We ran r²SCAN+rVV10 on Sr$_{2}$GeTcO$_{6}$ (Cmmm, #65) and found that its average volume per atom is 11.7 Å³ per atom. We ran r2SCAN on monoclinic germanium phosphide and found that its average volume per atom is 22.8 Å³ per atom. Experiment gives it a volume of 20.75 Å³/atom (90 K, diffraction). We ran r²SCAN+rVV10 on O3-NaVO$_{2}$ and found that its average volume per atom is 10.2 Å³ per atom. We ran r²SCAN+rVV10 on Na$_{3}$Ni$_{4}$Co$_{3}$O$_{14}$ (R$\bar{3}$, #148) (ISPIN = 1) and found that its average volume per atom is 9.5 Å³ per atom. When CaCoN (P42/mmc) is calculated with PBE, the average volume per atom is 14.9 Å³ per atom. We ran r²SCAN+rVV10 on manganese bismuth telluride (Bi$_{2}$MnTe$_{4}$) (R$\bar{3}$m, #166) and found that its average volume per atom is 32.0 Å³ per atom. Measurements on it find a volume of 31.69 Å³/atom (diffraction). We ran r2SCAN on MgZr2Tl (Fm-3m) and found that its average volume per atom is 22.1 Å³ per atom. We ran r²SCAN+U on high-temperature trivanadium pentoxide (C2/c, #15) and found that its average volume per atom is 10.2 Å³ per atom. As measured, it has a volume of 10.17 Å³/atom (diffraction).